Simulation summary

chalcopyrite AgInS2, uniaxial strain ε = -1% along [100]
functional: HISS
volume: 24 Å³/atom
lab value: unstrained AgInS2 (I-42d): volume = 24.16 Å³/atom (diffraction)

cubic ScNiCoIn (F-43m)
functional: HSE06
calculated band gap: 0.0 eV

TaVAu6 (Cmmm)
functional: r²SCAN
density of states within about 0.2 eV of the Fermi level: 0.541 states/eV per atom
spin polarisation near the Fermi level: 49.59 %
largest spin moment on one atom: 2.588 μB

tetragonal Ti4AuZn (P4/mmm)
functional: PBEsol
bulk modulus: 136 GPa